At the r2SCAN level, Ag2Au4Y (space group I4/mmm) ((001) biaxial strain, ε = +1%) shows a V/N of 19.6 A^3/atom.
At the PBEsol level, Al2In3P5 (space group C2/m) shows a V/N of 18.6 A^3/atom.
According to PBEsol, CoN5Zr4 (space group I4/m) (spin-paired calculation) has a V/N of 11.3 A^3/atom.
According to PET-OMAD-S (machine-learned potential), AsBeNa (space group P6_3/mmc) ((10-10) biaxial strain, ε = -1%) has a V/N of 18.3 A^3/atom. As measured, unstrained AsBeNa (P63/mmc) has a volume of 18.85 Å³/atom (diffraction).